| crystal | symmetry | case | theory | remark | result | observed |
|---|---|---|---|---|---|---|
| Ba3ZrTi2O9 | Pmm2 | - | GLLB-SC | - | me* 1.09 m_e | - |
| double perovskite Cs2AgInBr6 | Fm-3m | at 1.5 GPa | PBE | - | minimum optical phonon frequency ω_min at the Γ point (imaginary modes negative) 11.07 cm-1 | - |
| Hf₃Zr₂N₅ | C2/m | -3% uniaxial strain along [100], other dimensions held | AM05 | - | density of states within about 0.2 eV of the Fermi energy 0.303 states/eV per atom | - |
| In₂GaP₃ | Imm2 | -1.6% uniaxial strain along [010] | PBEsol+D3 | - | volume per atom 23.1 Å³ per atom | - |
| VMoS₄ | C2/m | - | rVV10 | - | density of states within about 0.2 eV of the Fermi energy 0.565 states/eV per atom | - |
| wurtzite AlN | P6₃mc | -1% biaxial strain in the (10-10) plane | PBE | - | minimum optical phonon frequency ω_min at the Γ point (imaginary modes negative) 236.7 cm-1; relative permittivity εr (electronic contribution, averaged over directions) 4.515 | unstrained AlN (P63mc): electronic permittivity 4.6 |
| Ir₂N | Fm-3m | - | r2SCAN | - | density of states within about 0.2 eV of the Fermi energy 0.616 states/eV per atom; mean magnitude of the group velocity on the Fermi surface 5.640 10⁵ m/s | - |
| HfNbO₄ | Cmmm | - | AM05 | - | density of states within about 0.2 eV of the Fermi energy 0.510 states/eV per atom | - |
| YPb2BiO6 | Fm-3m | - | PBE | - | minimum optical phonon frequency ω_min at the Γ point (imaginary modes negative) -193.2 cm-1 | - |
| In2Ga2SSe3 | P3m1 | at 0.5 GPa | r2SCAN+D3(BJ) | - | volume change -1.703 % | - |
| PbFe₂TiO₆ | R3 | - | CHGNet 0.3.0 (machine-learned potential) | - | volume per atom 12.0 Å³ per atom | - |
| CoFe | Pm-3m | - | EAM (force field) | - | ΘD (elastic) 424.4 K | - |
| WMo₃Te₈ | Pmm2 | - | r2SCAN+rVV10 | - | enthalpy of formation -0.25 eV/atom | - |
| InLiO | P4/mmm | - | PBEsol | - | density of states within about 0.2 eV of the Fermi energy 0.154 states/eV per atom; mean magnitude of the group velocity on the Fermi surface 7.377 10⁵ m/s | - |
| hexagonal Gd₂O₃ | - | +1% biaxial strain in the (0001) plane | r2SCAN | - | me* 0.76 m_e | - |
| zinc-blende ZnS | F-43m | - | PBE | doubtful: it includes the strain energy of another functional's geometry | energy per atom referenced to the P63mc structure -1.87 meV atom⁻¹ | - |
| In₂TeS | P4/mmm | - | PBE | - | density of states within about 0.2 eV of the Fermi energy 0.485 states/eV per atom | - |
| GaAlS₃ | R-3 | - | PBE | - | volume per atom 18.2 Å³ per atom | - |
| Ni2In-type Rb2S | P63/mmc | - | PBEsol | - | enthalpy of formation -0.97 eV/atom | Rb2S (Fm-3m): formation enthalpy -83.2 kcal/mol (298 K) |
| Al₂SeS | P-6m2 | - | LDA | - | volume per atom 22.4 Å³ per atom | - |
| FeCo₂NiB₂ | Cm | +2% biaxial strain in the (010) plane, other dimensions held | PBEsol | doubtful | strain energy Es 12.49 meV atom⁻¹ | - |
| corundum-type In2O3 | R-3c | +2% biaxial strain in the (0001) plane, other dimensions held | PBE0@PBE | - | calculated E_gap 2.77 eV | unstrained In2O3 (corundum type, R-3c): band gap 3.0 eV (approximate) |
| Al3InN4 | P-43m | at 1.5 GPa | PET-MAD-S 1.6 (machine-learned potential) | - | volume per atom 11.5 Å³ per atom | - |
| ThO2 | Fm-3m | -1% biaxial strain in the (001) plane | SevenNet-l3i5 (machine-learned potential) | - | volume per atom 14.6 Å³ per atom | unstrained ThO2 (Fm-3m): volume 14.63 Å³/atom (diffraction) |
| MoTe₂ | - | freestanding sheet, -0.5% biaxial strain in its plane | LDA | - | me* 0.57 m_e | - |
| MnCr2O4 | I41md | - | LDA | - | volume per atom 9.9 Å³ per atom | MnCr2O4 (Fd-3m): volume 10.72 Å³/atom (diffraction) |
| Cd₂SSe | P-4m2 | +1.2% shear strain between [100] and [001] | Stillinger-Weber (force field) | - | strain energy Es 0.481 meV atom⁻¹; shear stress τ 0.490 GPa | - |
| BaIn₄Si₃ | P4/mmm | +2.4% uniaxial strain along [100], other dimensions held | revPBE | - | density of states within about 0.2 eV of the Fermi energy 0.478 states/eV per atom; strain energy Es 2.114 meV atom⁻¹; axial stress under uniaxial loading (tensile positive) 0.924 GPa | - |
| Hg2SeS | P-4m2 | - | PBEsol+D3(BJ) | - | volume per atom 26.5 Å³ per atom | - |
| 2H-PbI₂ | - | -1.5% biaxial strain in the (0001) plane | GW (G₀W₀@LDA) | - | calculated E_gap 3.12 eV | unstrained PbI2 (P-3m1): band gap 2.3 eV |
| CaPb3I8 | - | sheet, +1.5% biaxial strain in its plane | PBE | without LO-TO splitting | highest optical phonon frequency at Γ 158 cm-1 | - |
| WMoO6 | P4mm | +2.4% biaxial strain in the (001) plane, other dimensions held | PBE | doubtful | strain energy Es 22.51 meV atom⁻¹ | - |